Simulation summary

Ag₂AuTi [I4/mmm], constrained to the ScAuAg₂ lattice | GGA-PBEsol | ω_p ∥ c 2.062 eV | direction-averaged ρλ 15.83 10⁻¹⁶ Ω m² | ρλ perpendicular to the c-axis 12.66 10⁻¹⁶ Ω m² | c-axis resistivity–mean free path product 31.70 10⁻¹⁶ Ω m²
BaSrCoPdN [Imma] | HSE | ΔE_f -0.3 eV/atom
In₆ZrHf₃Mg₂ [I4mm] | r²SCAN | electronic DOS in a window of about ±0.4 eV centered on the Fermi energy 0.470 states/eV per atom | highest phonon frequency at q = 0 for the cell used in the calculation 231.6 cm^-1 | MgHf₂In₃–MgZr₂In₃ mixing energy (P4/mmm endmembers as reference) 0.217 meV/atom
Al3BN2P2 [P-4m2] | r²SCAN | ΔE_f -0.9 eV/atom
NbLaBa₂O₆ [C2/m], +2% axial strain in the [100] direction | PET-MAD-S 1.6 (machine-learned potential) | mean atomic volume 16 A^3/atom [observed: unstrained NbLaBa2O6 (C2/m): volume 15.61 Å³/atom (300 K, diffraction)]
InLiCs₂Cl₆ [P3̄m1] | DD-RSH-CAM | computed E_g 7.2 eV
AlNiRh₂ [P4/mmm] | r²SCAN | mean atomic volume 13 A^3/atom
RbFeSe2 [C2/c], +0.8% biaxial strain in the (010) plane | HSE | unit cell dimension a 7.702 angstrom | lattice constant b 12.26 angstrom | c-axis lattice parameter 5.873 angstrom | crystal density 3.883 g/cm³ | mean nearest-neighbour distance 2.704 angstrom | shortest Fe nearest-neighbour distance 2.385 angstrom [observed: RbFeSe2 (C2/c): a = 7.476, b = 12.1, c = 5.666 Å (295 K, powder X-ray diffraction, on the paper's own axes)]
OsVLiSi [F4̄3m] | vdW-DF-cx (remark: doubtful: the gap is so narrow that the bands may be crossed or inverted) | computed lowest direct bandgap 0.921 eV
CoPtGeSi [Pmn2₁] | GGA-PBEsol | mean atomic volume 14 A^3/atom
Nb₃Ta₂TiN₆ [P3m1] | PET-OMat-S (machine-learned potential) | K_0 312 GPa
AuAg₂ [I4/mmm], constrained to the Pd₂Au lattice | r2SCAN+SOC | computed E_g 0.0 eV
MgTaN2 [I41/amd] | r2SCAN+rVV10 | computed E_g 0.0 eV
MgCdSSe [Pmn2₁] | r²SCAN | highest phonon frequency at q = 0 for the cell used in the calculation 342.5 cm^-1
PdCoTiZr [P4mm] | BEEF-vdW | electronic DOS in a window of about ±0.4 eV centered on the Fermi energy 0.998 states/eV per atom
Ba₂BO₃Br [P321] | r²SCAN | ε_∞ (isotropic average) 2.781 | directionally averaged long-wavelength refractive index 1.668 | signed birefringence (n_ε − n_ω) -0.026
Sr3CaO4 [Pm-3m], -1% uniaxial strain along [001] | mBEEF | total energy per atom referenced to zero strain 0.952 meV/atom | stress along the uniaxial loading direction (positive for tension) -1.785 GPa
SnAlRe [I4mm] | GGA-PBEsol | crystal density 11.33 g/cm³ | mean nearest-neighbour distance 2.709 angstrom | unit cell dimension a 3.362 angstrom | c-axis lattice parameter 8.613 angstrom | ⟨d_NN⟩ (Sn site, 10-fold coordination) 2.815 angstrom
RbCsBr₂ [P6̄m2], (3,3) superlattice | WC | computed E_g 4.0 eV
CaNiCuSi [P-6m2] | PET-OMat-S (machine-learned potential) | elastic tensor component C44 21.01 GPa | Poisson's ratio (Hill) 0.276 | isotropic aggregate V_P 5.277 km/s | polycrystalline transverse sound velocity 2.933 km/s | elastic Debye temperature θ_D 374.9 K
3R-silver aluminum oxide, ε_biax = +0.8% in the (0001) plane | r²SCAN (remark: without LO-TO splitting) | ω_max(Γ) 707 cm^-1 [observed: unstrained AgAlO2 (3-layer polytype, R-3m): highest zone-centre phonon 711 cm⁻¹ (powder, Raman)]
SbNTe [P2₁/c], ε_biax = +3% in the (001) plane | HSE06+D3(BJ) | mean atomic volume 34 A^3/atom
AlZrSe [P4/nmm] | r²SCAN | lowest zone-center optical phonon frequency (negative if imaginary) 98.89 cm^-1
orthorhombic copper metagermanate, -1.5% axial strain in the [010] direction | TPSSh (remark: not the ground state) | computed E_g 1.9 eV [observed: unstrained CuGeO3 (orthorhombic chain germanate, Pmma): band gap 3.5 eV (optical absorption)]
Ta2PtAl3 [P3m1] | EAM (force field) (remark: doubtful: it relaxed to a cell whose proportions differ from the given one's by over 8%) | lowest zone-center optical phonon frequency (negative if imaginary) -31.47 cm^-1
CaNi2Ga [R-3m] | GGA-PBEsol | direction-averaged ρλ 9.321 10⁻¹⁶ Ω m² | ρλ perpendicular to the c-axis 6.990 10⁻¹⁶ Ω m² | c-axis resistivity–mean free path product 27.98 10⁻¹⁶ Ω m² | Poisson's ratio (Hill) 0.306 | isotropic aggregate V_P 4.709 km/s | polycrystalline transverse sound velocity 2.491 km/s
Na3ClF2 [P-3m1] | SOGGA11 | lowest zone-center optical phonon frequency (negative if imaginary) 75.53 cm^-1 | ε_∞ (isotropic average) 1.855 | directionally averaged long-wavelength refractive index 1.362 | signed birefringence (n_ε − n_ω) -0.019
MgHgC₄N₄S₄ [I4̄] | vdW-DF3-opt1 (remark: doubtful: it relaxed to a cell whose proportions differ from the given one's by over 8%) | mean atomic volume 18 A^3/atom
Ga₅InBAs₇ [R3m], +1.5% axial strain in the [0001] direction | r2SCAN+rVV10 | mean atomic volume 22 A^3/atom
As₂S₂Te [R3m] | LDA | ΔE_f -0.2 eV/atom
Al₃Rh₂Nb [P4/mmm], ε_biax = +1% in the (001) plane | GGA-PBEsol | electronic DOS in a window of about ±0.2 eV centered on the Fermi energy 0.394 states/eV per atom | total energy per atom referenced to zero strain 2.533 meV/atom | average in-plane stress (tensile positive) 2.651 GPa
Cd₂CaSb₂ [P3̄m1], 8 GPa | GGA-PBEsol (remark: doubtful) | κ_l,avg (300 K) 2.332 W m⁻¹ K⁻¹ | phonon thermal conductivity perpendicular to the c-axis at 300 K 2.335 W m⁻¹ K⁻¹ | κ_L,c(300 K) 2.327 W m⁻¹ K⁻¹ | average lattice thermal conductivity of the isotopically pure crystal at 300 K 2.345 W m⁻¹ K⁻¹ [observed: Cd2CaSb2 (P-3m1) at ambient pressure: thermal conductivity 1.06 W/(m K) (295 K, less the electrons' part, measured total less a negligible Wiedemann-Franz part)]